- LaNi4Zn8 [C2/m, #12], Cu(Zn) center (10-fold site), 1 in 16: HSE06 hybrid DFT density of states within about 0.4 eV of the Fermi level 0.426 states/eV per atom
- Rh2CoAl3 [P4/mmm, #123], v(Al) (q = 0) center (14-fold site), 24-atom cell: r2SCAN meta-GGA density of states within about 0.4 eV of the Fermi level 0.258 states/eV per atom, net spin moment of the cell 0.087 μB, largest spin moment on one atom 0.055 μB, spin polarisation near the Fermi level 1.43 %
- Ca2Cu2Sn [C2/c, #15], (010) face, 5.6 Å film: HISS (remark: doubtful: it includes the strain energy of another functional's geometry) surface energy 0.78 J/m2
- In3Al2NP4 [Cm, #8], v(In) (q = 0) center (next to 4 P), 30-atom cell: r2SCAN+D3(BJ) calculated widest gap near the Fermi level 0.276 eV, calculated gap between filled and empty levels 0.276 eV
- FeCoPt4Ni4 [P4mm, #99], (110) face, 3.8 Å film: PET-OMat-S (machine-learned potential) surface energy 2.10 J/m2
- Y2Ni2Ga [Immm, #71], (100) face, 8.3 Å film: HSE12s (remark: doubtful: it includes the strain energy of another functional's geometry) surface energy 1.41 J/m2
- HfZrSn [P-62m, #189], (10-10) face, 20.0 Å film: HISS calculated band gap 0.00 eV
- CdS [R3m], (11-20) surface, 8.2 Å film: TASK electron affinity 3.15 eV [lab value: CdS (P63mc): electron affinity = 4.8 eV (single crystal, photoemission)]
- spinel magnesium orthogermanate, P(O) center, 1 in 32: HSE06 hybrid DFT calculated widest gap near the Fermi level 1.500 eV, calculated gap between filled and empty levels 0.809 eV, net spin moment of the cell 1 μB, largest spin moment on one atom 0.375 μB [lab value: Mg2GeO4 (spinel, Fd-3m): optical gap = 5.1 eV (film, spectroscopic ellipsometry)]
- Zr2Ta3Si4 [P21/c, #14], (010) face, 3.4 Å film: HSE06 hybrid DFT calculated band gap 0.00 eV
- ZrTa2Nb3 [P4/mmm], (110) surface, 7.0 Å film: AM05 work function 4.04 eV
- Ba5InAl5 [P-6m2, #187], Sn(Al) center (4-fold site), 1 in 15: rev-vdW-DF2 (remark: doubtful: it includes the strain energy of another functional's geometry) substitution energy -0.32 eV
- Ta5W2 [R-3m, #166]: EAM (force field) bulk modulus 219 GPa
- Y2Se3 [C2/c]: GGA-PBEsol electron effective mass 0.34 m_e
- MgTi2Sn [P4/mmm, #123], Ti(Sn) (q = 0) center, 32-atom cell, from the pure elements: DFT-LDA (remark: doubtful: it includes the strain energy of another functional's geometry) formation energy 1.72 eV
- CuMnBiSe3 [P21/m, #11], (010) face, 3.9 Å film: GGA-PBEsol (remark: not the ground state) largest spin moment on one atom 4.138 μB
- Cd3Zn2SeTe4 [Imm2, #44], (010) face, 6.6 Å film: HSE06 hybrid DFT ionization potential 5.60 eV
- ZrMoGe [Pnma, #62], (001) face, 16.6 Å film: HSE12s (remark: doubtful: it includes the strain energy of another functional's geometry) surface energy 2.49 J/m2
- Pd6SiSb2 [P-62m, #189], (10-10) face, 18.1 Å film: DFT-LDA work function 4.86 eV
- CsTl2NbTe2Se2 [Fmm2]: mBJ calculated band gap 1.57 eV
- Sr2Pt4Al3Si [C222, #21], Si(i) (q = 0) center, 30-atom cell: HSE06 hybrid DFT density of states within about 0.4 eV of the Fermi level 0.357 states/eV per atom
- Th2Al2C3 [Pnnm], Ba substituting for Th, 1 in 8: GGA-PBEsol substitution energy 3.43 eV
- Cd2Zn2Se3Te [R3m, #160]: GGA-PBEsol bulk modulus 54 GPa
- Co4Ni5 [I4/mmm], (100) surface, 3.7 Å film: HSE06 hybrid DFT (remark: doubtful: it includes the strain energy of another functional's geometry) surface energy 1.87 J/m2